{"compound": "tetragonal Sr-Pd-Cd compound Sr2PdCd", "space_group": "P4/mmm", "method": "DFT (r2SCAN)", "E_form [eV per atom]": -0.43}
{"compound": "trigonal ordered In0.5Sc0.5N", "space_group": "P-3m1", "system": "P-3m1 site ordering, fraction of unlike pairs = 25%", "method": "HSE12s", "remark": "doubtful: it includes the strain energy of another functional's geometry", "total energy with respect to the P-3m1 configuration with 50% unlike-atom pairs [meV atom⁻¹]": -5.647}
{"compound": "tetragonal Pd-Pt-Al compound Pd2Pt2Al", "space_group": "I4/mmm", "system": "+2% strain applied along the [100] axis", "method": "DFT-PBEsol", "volume [Å³ per atom]": 14.5}
{"compound": "monoclinic Mn-Fe compound MnFe6", "space_group": "C2/m", "method": "hybrid DFT (HSE06)", "remark": "not the ground state", "magnetic moment per atom [μ_B/atom]": 2.87}
{"compound": "rocksalt TiC", "space_group": "Fm-3m", "method": "hybrid DFT (HSE06)", "average DOS within approximately ±0.2 eV of the Fermi level [states/eV per atom]": 0.091}
{"compound": "SrCa3O12", "space_group": "C2", "method": "mBJ", "hole effective mass (harmonic mean over directions) [m_0]": 2.901}
{"compound": "ScYSe3", "space_group": "P21/m", "method": "DFT-PBEsol", "CBM effective mass [m_0]": 0.83}
{"compound": "cubic ordered ZrAuAl0.25Ga0.75", "space_group": "P-43m", "system": "+3% strain applied along the [001] axis", "method": "DFT-PBEsol", "threshold energy for strong absorption (10 per micrometer) [eV]": 1.208, "reflectance R at λ = 589 nm [%]": 54.42, "real refractive index (589 nm)": 5.188, "optical constant k at λ = 589 nm": 2.691, "optical constant k at λ = 193 nm": 2.026}
{"compound": "orthorhombic sodium manganese sulfide Na2MnS2", "space_group": "Ibam", "method": "PET-OMat-S (machine-learned potential)", "remark": "not the ground state", "volume [Å³ per atom]": 22.1}
{"compound": "rhombohedral cesium osmium fluoride CsOsF6", "space_group": "R-3m", "system": "-0.5% strain applied along the [1-100] axis", "method": "hybrid DFT (HSE06)", "mean lateral strain ε_lat [%]": 0.171}
{"compound": "Ag3AsSe3", "space_group": "R3c", "system": "-0.75% biaxial strain in the (0001) plane", "method": "mBJ", "CBM effective mass [m_0]": 0.45}
{"compound": "molybdenum rhenium sulfide MoReS4", "system": "2D sheet, both in-plane lattice constants changed by +1.5%", "method": "DFT-PBEsol", "vacuum work function [eV]": 4.52}
{"compound": "trigonal ZnGeSe", "space_group": "P3m1", "method": "hybrid DFT (HSE06)", "average DOS within approximately ±0.2 eV of the Fermi level [states/eV per atom]": 0.258, "Fermi-surface average of vF [10⁵ m/s]": 9.551}
{"compound": "tetragonal Pt-Ni-Cu compound Pt3Ni4Cu", "space_group": "I4/mmm", "system": "at 10 gigapascals", "method": "hybrid DFT (HSE06)", "theoretical bandgap [eV]": 0.00}
{"compound": "orthorhombic Ba-Ir-In compound BaIrIn2", "space_group": "Cmcm", "system": "(001) in-plane biaxial strain of -0.5%", "method": "DFT-PBEsol", "theoretical bandgap [eV]": 0.00}
{"compound": "orthorhombic Ni-Cu-Ru compound NiCu3Ru5", "space_group": "Imm2", "method": "DFT (LDA)", "theoretical bandgap [eV]": 0.00}
{"compound": "cubic Sr-Cu compound SrCu", "space_group": "Pm-3m", "method": "DFT-PBEsol", "volume [Å³ per atom]": 25.1}
{"compound": "trigonal GeSb4Se7", "space_group": "P-3m1", "method": "rev-vdW-DF2", "theoretical bandgap [eV]": 0.00}
{"compound": "rhombohedral tungsten zinc carbide W2ZnC", "space_group": "R-3m", "method": "SevenNet-0 (machine-learned potential)", "remark": "doubtful: it relaxed to a cell whose proportions differ from the given one's by over 8%", "lowest ω_opt(Γ) (< 0 if imaginary) [1/cm]": 74.73}
{"compound": "tetragonal Pt-Ti compound PtTi", "space_group": "P4/mmm", "method": "HISS", "remark": "doubtful: it includes the strain energy of another functional's geometry", "structural energy difference relative to the P213 form [meV atom⁻¹]": -90.87}
{"compound": "monoclinic ZrTeSe4", "space_group": "C2/m", "system": "(100) in-plane biaxial strain of -3%", "method": "rev-vdW-DF2", "volume [Å³ per atom]": 25.6}
{"compound": "rhombohedral iridium telluride Ir3Te4", "space_group": "R-3m", "system": "(11-20) in-plane biaxial strain of -0.8%", "method": "DFT-PBEsol", "average DOS within approximately ±0.2 eV of the Fermi level [states/eV per atom]": 0.818, "total energy per atom referenced to zero strain [meV atom⁻¹]": 1.022, "average in-plane normal stress (+ tensile, − compressive) [GPa]": -0.951}
{"compound": "monoclinic Hf3PtS2Se6", "space_group": "P2/m", "system": "-0.5% strain applied along the [010] axis", "method": "rev-vdW-DF2", "total energy per atom referenced to zero strain [meV atom⁻¹]": 0.254, "uniaxial stress σ (positive in tension) [GPa]": -0.640}
{"compound": "α-TeO2", "space_group": "P41212", "method": "DFT (LDA)", "volume [Å³ per atom]": 13.7, "measured": "volume 14.70 Å³/atom (diffraction)"}
{"compound": "monoclinic Fe-Co-Pt-Ni compound Fe3Co2Pt4Ni3", "space_group": "P2/m", "method": "PET-OMat-S (machine-learned potential)", "isotropic shear modulus μ (Hill approximation) [GPa]": 93.72, "aggregate Young's modulus Y (VRH) [GPa]": 231.8, "isotropic Poisson ratio (VRH)": 0.237, "longitudinal wave speed cL in a polycrystal [km/s]": 4.508, "transverse sound velocity vt of the polycrystalline aggregate [km/s]": 2.647, "elastic-constant Debye temperature TD [K]": 373.0}
{"compound": "TiCrP", "space_group": "P-62m", "system": "+0.8% biaxial strain in the (0001) plane", "method": "MS-B86bl", "average DOS within approximately ±0.2 eV of the Fermi level [states/eV per atom]": 0.513, "total energy per atom referenced to zero strain [meV atom⁻¹]": 1.917, "average in-plane normal stress (+ tensile, − compressive) [GPa]": 3.245}
{"compound": "orthorhombic silver titanium sulfide Ag2TiS3", "space_group": "Cmc2_1", "method": "MS-B86bl", "CBM effective mass [m_0]": 0.91}
{"compound": "trigonal Be3Zn3S4Te2", "space_group": "P3m1", "method": "r2SCANh", "theoretical direct gap Eg,dir [eV]": 2.425}
{"compound": "tetragonal Nb-Co-Al compound NbCo4Al3", "space_group": "I4/mmm", "system": "(001) in-plane biaxial strain of -1%", "method": "DFT (r2SCAN)", "average DOS within approximately ±0.2 eV of the Fermi level [states/eV per atom]": 0.261, "spin polarization near EF [%]": 53.31, "largest local magnetic moment (spin contribution) [Bohr magnetons]": 0.744, "total energy per atom referenced to zero strain [meV atom⁻¹]": 2.762, "average in-plane normal stress (+ tensile, − compressive) [GPa]": -3.421}
{"compound": "rhombohedral Y-Co-Ni-Ga compound YCo2NiGa4", "space_group": "R-3m", "method": "DFT (r2SCAN)", "E_form [eV per atom]": -0.36}
{"compound": "triclinic C10H8Br2F2N2Pd", "space_group": "P-1", "system": "at 0.5 gigapascals", "method": "DFT (LDA)", "theoretical bandgap [eV]": 2.22}
{"compound": "dolomite CaMgC2O6", "space_group": "R-3", "system": "+1.6% [11-20] uniaxial strain, lateral dimensions fixed", "method": "DFT (r2SCAN)", "theoretical direct gap Eg,dir [eV]": 6.227}